Simulation summary

When MgGeN₂ [R3m] is calculated with PBEsol, the shear modulus (VRH average) is 69.67 GPa, the VRH-averaged elastic modulus E is 178.9 GPa, the C11 is 260.4 GPa, the C12 is 93.26 GPa and the C13 is 59.00 GPa.
We ran PET-OMat-S (machine-learned potential) on ordered Si₀.₅Ge₀.₅ [Imm2] (ε_biax = -0.8% in the (001) plane) (remark: without LO-TO splitting) and found that its highest optical phonon frequency at Γ is 446 1/cm. As measured, Si0.5Ge0.5 (diamond-type random alloy, Fd-3m) has a highest zone-centre phonon of 490 cm⁻¹ (film, 300 K, Raman scattering).
When LaTeO₃F [P-1] is calculated with PBEsol, the ΔH_f is -2.47 eV per atom.
When MgInBr2Cl [P4/mmm] is calculated with HSE06+BSE, the n(589 nm) with excitonic effects is 2.427.